First-principles data

r²SCAN predicts that ZrS [P63/mmc] has a cell parameter a of 3.404 Å, a unit-cell edge length c of 7.065 Å, a mass density of 5.776 g/cm^3, a mean distance to the closest neighbouring atom of 2.642 Å and a minimum distance between any two atoms of 2.642 Å.
DFT-LDA gives ordered Ge0.75Si0.25 [No. 160] a cell parameter a of 3.939 Å, a unit-cell edge length c of 19.28 Å, a mass density of 4.728 g/cm^3, a mean distance to the closest neighbouring atom of 2.398 Å and a smallest separation between two non-hydrogen atoms of 2.385 Å.
GGA-PBEsol gives ordered Ta1.5Nb1.5Sn [No. 25] a cell parameter a of 5.199 Å, a b lattice parameter of 5.321 Å, a unit-cell edge length c of 5.254 Å, a mass density of 12.10 g/cm^3, a mean distance to the closest neighbouring atom of 2.665 Å and an average distance between Nb and its 14 nearest neighbours of 3.062 Å.
GGA-PBE predicts that ordered GaP0.5Sb0.5 [No. 160] has a cell parameter a of 4.149 Å and a unit-cell edge length c of 40.70 Å.
As measured, Pd2Ca (Fd-3m) has a = 7.65 Å (MgCu2 type). GGA-PBE predicts that cubic Laves phase Pd2Ca has a cell parameter a of 7.741 Å.
GGA-PBEsol predicts that a (110)-oriented film of In (about 13 Å thick) has a cell parameter a of 3.721 Å, a b lattice parameter of 5.262 Å, a mean distance to the closest neighbouring atom of 3.181 Å and a distance between the outermost atomic planes of 10.34 Å.
r2SCAN+D3(BJ) gives C2As2Te [No. 164] a cell parameter a of 3.150 Å and a unit-cell edge length c of 9.506 Å.
GGA-PBE gives PtSnSe [P213] a cell parameter a of 6.366 Å.
GGA-PBE predicts that an oxygen substitutional on nitrogen (site 6 of 7) in Al2InSc4N7 [No. 160] (4.76% O) has a cell parameter a of 3.140 Å, a unit-cell edge length c of 53.42 Å, an avg. dopant–NN distance (6 neighbors) of 2.276 Å and a lattice volume change on a per-atom basis of -0.210 %.
GGA-PBE gives S substituting for As in zinc-blende GaAs [F-43m] (1 in 16) a cell parameter a of 5.759 Å, an avg. dopant–NN distance (4 neighbors) of 2.512 Å and a lattice volume change on a per-atom basis of 0.648 %.
In the lab, MnPS3 (C2/m) shows a = 6.05, b = 10.52, c = 6.8 Å (monoclinic layered, powder, 300 K, diffraction, on the paper's own axes). r2SCAN+rVV10 predicts that MnPS3 [No. 12] (remark: not the ground state) has a cell parameter a of 6.050 Å, a b lattice parameter of 10.48 Å, a unit-cell edge length c of 6.788 Å, a mass density of 2.940 g/cm^3, a mean distance to the closest neighbouring atom of 2.147 Å and a conventional unit cell angle β of 107.1 °.
r²SCAN gives a hafnium substitutional on titanium in Ti2Zr3Si3 [No. 193] (25% Hf) a cell parameter a of 7.832 Å, a unit-cell edge length c of 5.378 Å, an avg. dopant–NN distance (8 neighbors) of 2.764 Å and a lattice volume change on a per-atom basis of 1.948 %.
When Na (P63/mmc) is measured, a = 3.767, c = 6.154 Å (α). GGA-PBEsol gives Na [No. 194] (remark: doubtful) a cell parameter a of 3.658 Å, a unit-cell edge length c of 6.129 Å, a mean distance to the closest neighbouring atom of 3.658 Å and a minimum distance between any two atoms of 3.658 Å.
r²SCAN predicts that a bromine substitutional on sulfur (4-fold site) in a sheet of BiCaS2F (25% Br) has a cell parameter a of 3.885 Å, a distance between the outermost atomic planes of 12.30 Å, an avg. dopant–NN distance (4 neighbors) of 3.362 Å and a ΔA_atom/A_atom of -2.489 %.
r²SCAN predicts that a silver substitutional on nickel (next to 4 Fe, 4 Mn and 4 Ni) in Ni7Fe3Mn2 [No. 69] (7.14% Ag) has a cell parameter a of 5.238 Å, a b lattice parameter of 6.874 Å, a unit-cell edge length c of 15.75 Å, an avg. dopant–NN distance (12 neighbors) of 2.632 Å and a lattice volume change on a per-atom basis of 2.741 %.
GGA-PBE gives YNaF4 [No. 166] a cell parameter a of 3.949 Å and a unit-cell edge length c of 19.16 Å.
GGA-PBE gives P substituting for Mo in MoSiC2 [P-4m2] (1 in 8) a cell parameter a of 3.136 Å, a unit-cell edge length c of 4.728 Å, an avg. dopant–NN distance (4 neighbors) of 1.832 Å and a lattice volume change on a per-atom basis of -2.047 %.
When CoF2 (P42/mnm) is measured, a = 4.669, c = 3.196 Å (rutile). GGA-PBEsol predicts that rutile CoF2 has a cell parameter a of 4.621 Å and a unit-cell edge length c of 3.197 Å.
GGA-PBE predicts that V substituting for Ta in TaNb3C3 [R3m] (1 in 4) has a cell parameter a of 3.128 Å, a unit-cell edge length c of 30.67 Å, an avg. dopant–NN distance (3 neighbors) of 2.028 Å and a lattice volume change on a per-atom basis of -1.022 %.
r²SCAN predicts that TaNb2TiC4 [No. 10] has a cell parameter a of 5.438 Å, a b lattice parameter of 3.141 Å and a unit-cell edge length c of 5.450 Å.
GGA-PBE gives TiHf4CN4 [No. 8] a cell parameter a of 5.528 Å, a b lattice parameter of 3.192 Å and a unit-cell edge length c of 13.10 Å.
GGA-PBEsol predicts that In2GaAl3N6 [Cm] has a cell parameter a of 12.01 Å, a b lattice parameter of 3.246 Å and a unit-cell edge length c of 7.731 Å.
PBE+D3(BJ) predicts that an iodine substitutional on bromine in IrRuBr6 [No. 162] (1 in 18) has a cell parameter a of 6.516 Å, a unit-cell edge length c of 5.872 Å, an avg. dopant–NN distance (2 neighbors) of 2.648 Å and a lattice volume change on a per-atom basis of 1.388 %.
DFT-LDA predicts that ordered Ba0.5Sr0.5TiO3 [No. 8] has a cell parameter a of 5.529 Å, a b lattice parameter of 5.526 Å and a unit-cell edge length c of 7.807 Å.
GGA-PBEsol predicts that C substituting for P (site 2 of 2) in Ga5P2As3 [R3m] (1 in 8) has a cell parameter a of 3.898 Å, a unit-cell edge length c of 48.05 Å, an avg. dopant–NN distance (4 neighbors) of 2.051 Å and a lattice volume change on a per-atom basis of -2.432 %.
GGA-PBE gives Al4Cu3 [No. 12] a cell parameter a of 8.822 Å, a b lattice parameter of 2.873 Å and a unit-cell edge length c of 7.866 Å.
In experiments on LiOH (P4/nmm), a = 3.557, c = 4.349 Å (tetragonal). rev-vdW-DF2 gives LiOH [No. 129] a cell parameter a of 3.529 Å.
DFT-LDA gives ordered In0.5Ga0.5N [No. 156] a cell parameter a of 3.319 Å, a unit-cell edge length c of 5.449 Å, a mass density of 6.792 g/cm^3, a mean distance to the closest neighbouring atom of 1.975 Å and a minimum distance between any two atoms of 1.908 Å.
r²SCAN gives ZnMg2O3 [No. 164] a cell parameter a of 2.991 Å and a unit-cell edge length c of 7.306 Å.
GGA-PBEsol predicts that a barium substitutional on strontium in cubic Laves phase Pd2Sr [No. 227] (25% Ba) has a cell parameter a of 7.815 Å, an avg. dopant–NN distance (16 neighbors) of 3.288 Å and a lattice volume change on a per-atom basis of 1.313 %.
GGA-PBEsol predicts that a copper substitutional on magnesium in ordered Mg0.25Cd0.75S0.5Se0.5 [No. 156] (1 in 4) has a cell parameter a of 4.160 Å, a unit-cell edge length c of 13.65 Å, an avg. dopant–NN distance (4 neighbors) of 2.388 Å and a lattice volume change on a per-atom basis of -1.555 %.
In experiments on Pd (Fm-3m), a = 3.89 Å (fcc, 298 K) and the density is 12 g/cm³ (cubic, 293 K). GGA-PBEsol gives Pd [No. 225] a cell parameter a of 3.882 Å, a mass density of 12.08 g/cm^3, a mean distance to the closest neighbouring atom of 2.745 Å and a minimum distance between any two atoms of 2.745 Å.